{"formula": "rhombohedral tungsten(IV) sulfide", "case": "biaxial ε∥ = +2.4%, (0001) plane", "experiment": "unstrained WS2 (R3m): volume = 17.74 Å³/atom (diffraction)", "xc": "rev-vdW-DF2", "volume [Å³ per atom]": 19}
{"formula": "tetragonal BaAgSeF", "sg": "P4/nmm", "case": "ε = +3% along [100], all other strain components zero", "xc": "HSE", "calculated bandgap [eV]": 2.1}
{"formula": "orthorhombic Pb₂SrS₃", "sg": "Immm", "xc": "SOGGA11", "remark": "without LO-TO splitting", "highest Γ-point phonon frequency [1/cm]": 211}
{"formula": "tetragonal Fe₃Co₄Ge", "sg": "P4/mmm", "case": "at 4 gigapascals", "xc": "PET-OMat-S (machine-learned potential)", "volume [Å³ per atom]": 11}
{"formula": "monoclinic Cu₂HgSnSTe₃", "sg": "Cm", "case": "at 3 gigapascals", "xc": "r²SCAN", "longest Te bond length in the first coordination shell [Å]": 2.791, "ΔV/V0 [%]": -4.923}
{"formula": "trigonal In₃NAs₂", "sg": "P3m1", "case": "+1.5% uniaxial deformation along [0001]", "xc": "optB88-vdW", "electronic DOS in a window of about ±0.2 eV centered on the Fermi energy [states/eV per atom]": 0.140}
{"formula": "Mg3ZnSTe3", "sg": "R3m", "xc": "AM05", "average high-frequency dielectric constant": 5.904, "n∞ (orientational average)": 2.430, "signed birefringence (nε − nω)": -0.039}
{"formula": "Al2PAs", "sg": "I-42d", "xc": "GFN1-xTB (tight binding)", "minimum optical phonon frequency ω_min at the Γ point (imaginary modes negative) [1/cm]": 82.42}
{"formula": "monoclinic MgZnSeTe", "sg": "Cc", "xc": "PET-OMAD-S (machine-learned potential)", "volume [Å³ per atom]": 27}
{"formula": "tetragonal VAuGa₂", "sg": "P4/mmm", "xc": "r²SCAN", "resistivity–mean free path product in the basal plane [10⁻¹⁶ Ω m²]": 15.32, "ρ0λ along c [10⁻¹⁶ Ω m²]": 23.07}
{"formula": "monoclinic Cu₂Al₂SeSTe₂", "sg": "C2", "case": "+1.5% uniaxial deformation along [010]", "xc": "r²SCAN", "remark": "doubtful", "static dielectric constant ε0": 10}
{"formula": "tetragonal LiSr₂AgO₄", "sg": "P4/mmm", "xc": "SG4", "calculated bandgap [eV]": 0.8}